Calculated properties

Task: estimate the DFT-r2SCAN result for Ca2Zn3Al (Fmmm, orthorhombic).
Answer: volume per atom 21.8 Å³/atom

Task: estimate the DFT-r2SCAN result for beta-ErH2.
Answer: volume per atom 11.1 Å³/atom
When it is measured, the volume is 11.20 Å³/atom (diffraction).

Task: estimate the DFT-r2SCAN result for Pb2EuAl3O8 (Pn-3m).
Answer: volume per atom 15.3 Å³/atom
Experimentally, Pb2EuAl3O8 (Pn-3m) has a volume of 15.11 Å³/atom (diffraction).

Q: What does DFT-r2SCAN give for Pd2AuZn2 (P4/mbm, tetragonal)?
A: The volume per atom is 15.0 Å³/atom.

Q: What does r2SCAN+rVV10 give for Tl3Y2PuS6 (C2/m, monoclinic)?
A: The volume per atom is 26.1 Å³/atom.

Q: What does DFT-r2SCAN give for La9Al3O2 (P-3m1, trigonal)?
A: The volume per atom is 27.6 Å³/atom.

Q: What does DFT-r2SCAN give for V2MnGa (Immm)?
A: The volume per atom is 13.8 Å³/atom.

Q: What does r2SCAN+U give for Tl2CuF8 (C2/m, monoclinic)?
A: The volume per atom is 13.1 Å³/atom.

Q: What does DFT-r2SCAN give for LaAu2GaAl4 (P4/nmm, tetragonal)?
A: The volume per atom is 19.6 Å³/atom.

Task: estimate the DFT-r2SCAN result for Rb2PtNp3O12 (R-3m, rhombohedral).
Answer: volume per atom 17.3 Å³/atom

Q: What does r2SCAN+rVV10 give for KNbPSe5 (C2/m, monoclinic)?
A: The volume per atom is 27.8 Å³/atom.

Task: estimate the DFT-r2SCAN result for Y7Rh2S2 (Imm2, orthorhombic).
Answer: volume per atom 24.1 Å³/atom

Task: estimate the DFT-r2SCAN result for SrMgRhSn2 (P4/nmm).
Answer: volume per atom 24.9 Å³/atom

Q: What does r2SCAN+rVV10 give for CsRbK4Bi2 (P-6m2)?
A: The volume per atom is 48.1 Å³/atom.

Task: estimate the DFT-r2SCAN result for K2La2O(BO3)2 (P21/c).
Answer: volume per atom 14.2 Å³/atom

Q: What does DFT-r2SCAN give for DyY3N4 (Pm-3m, cubic)?
A: The volume per atom is 14.7 Å³/atom.